Computed values

Q: What does MACE-MPA-0 (machine-learned potential) give for AlZr (P4/mmm)?
A: The volume is 19 A^3/atom.

Q: What does SevenNet-0 (machine-learned potential) give for C5Mo6 (C2/m)?
A: The volume is 11 A^3/atom.

Task: estimate the PBEsol result for CaGa2 (I4_1/amd).
Answer: volume 22 A^3/atom

Q: What does PET-MAD-S 1.6 (machine-learned potential) give for ReTaV (Imma)?
A: The volume is 16 A^3/atom.

Q: What does LDA give for Ta2Nb2AsBi3 (C2) (+2% biaxial strain in the (001) plane)?
A: The volume is 21 A^3/atom.

Q: What does PBE give for fcc Ti?
A: The volume is 17 A^3/atom.
As measured, Ti (P63/mmc) has a volume of 17.66 Å³/atom (diffraction).

Task: estimate the PBEsol result for SnGeSi2O8 (Imm2) (+1% biaxial strain in the (010) plane).
Answer: volume 9 A^3/atom

Q: What does r2SCAN give for Ge2SeSn2Te3 (Cm) (uniaxial strain ε = +1.5% along [001])?
A: The volume is 30 A^3/atom.

Task: estimate the LDA result for GeO2 (P4_12_12).
Answer: volume 14 A^3/atom
In experiments on GeO2 (P42/mnm), the volume is 9.21 Å³/atom (diffraction).

Q: What does PBEsol give for NiPd2PtSi4 (Pm) ((001) biaxial strain, ε = +1.5%)?
A: The volume is 14 A^3/atom.

Task: estimate the GFN1-xTB (tight binding) result for MoS4Zr (P-6m2) (remark: doubtful: it relaxed to a cell whose proportions differ from the given one's by over 8%).
Answer: volume 19 A^3/atom

Task: estimate the MACE-MPA-0 (machine-learned potential) result for NbRu4Ta3 (I4/mmm).
Answer: volume 16 A^3/atom